CsRb₂I₃Br₆ (#12) by HSE06 => unit-cell parameter a 17.80 Å, b lattice parameter 6.608 Å, c-axis length 8.728 Å, crystallographic density Dx 3.948 g cm⁻³, mean nearest-neighbour (NN) spacing 2.967 Å, conventional unit cell angle β 107.5 deg
CS₁₄ (#166) by HSE06+D3 => unit-cell parameter a 11.05 Å, c-axis length 11.88 Å, crystallographic density Dx 1.827 g cm⁻³, mean nearest-neighbour (NN) spacing 1.939 Å, shortest S–neighbor distance in the first coordination shell 1.542 Å, distance from S to its farthest first-shell neighbor 2.038 Å [expt.: a = 10.668, c = 11.551 Å (diffraction)]
TaNi₂B₄ (#71) by r2SCAN => unit-cell parameter a 3.028 Å, b lattice parameter 3.181 Å, c-axis length 12.46 Å, crystallographic density Dx 9.451 g cm⁻³, mean nearest-neighbour (NN) spacing 1.938 Å, shortest B–neighbor distance in the first coordination shell 1.763 Å
Mo₄SSe₃Te₄ (#8) by r2SCAN+rVV10 => unit-cell parameter a 28.06 Å, b lattice parameter 3.408 Å, c-axis length 5.896 Å, crystallographic density Dx 7.004 g cm⁻³, mean nearest-neighbour (NN) spacing 2.565 Å, conventional unit cell angle β 102.1 deg
orthorhombic MnCoSi, +2% biaxial strain in the (001) plane by PBEsol => unit-cell parameter a 5.731 Å, b lattice parameter 3.687 Å, c-axis length 6.703 Å, crystallographic density Dx 6.658 g cm⁻³, mean nearest-neighbour (NN) spacing 2.316 Å, shortest Si–neighbor distance in the first coordination shell 2.233 Å [expt.: MnCoSi (Pnma): a = 5.835 Å (powder, Guinier X-ray diffraction, on the paper's own axes)]
trifluoromethyl iodide (#36), +1.5% biaxial strain in the (010) plane by HSE06+D3 => unit-cell parameter a 8.211 Å, b lattice parameter 10.74 Å, c-axis length 4.995 Å, crystallographic density Dx 2.953 g cm⁻³, mean nearest-neighbour (NN) spacing 1.495 Å, shortest C–neighbor distance in the first coordination shell 1.334 Å
Cd₄Hg₂SeSTe₄ (#21), -0.5% biaxial strain in the (001) plane by HSE06 => unit-cell parameter a 6.366 Å, b lattice parameter 18.95 Å, c-axis length 6.441 Å, crystallographic density Dx 6.293 g cm⁻³, mean nearest-neighbour (NN) spacing 2.716 Å, shortest Se–neighbor distance in the first coordination shell 2.704 Å
KU2Se6 (Immm) by PBEsol => unit-cell parameter a 3.932 Å, b lattice parameter 5.485 Å, c-axis length 21.51 Å, crystallographic density Dx 7.082 g cm⁻³, mean nearest-neighbour (NN) spacing 2.841 Å [expt.: a = 4.059, b = 5.558, c = 21.683 Å (153 K, diffraction, on the paper's own axes)]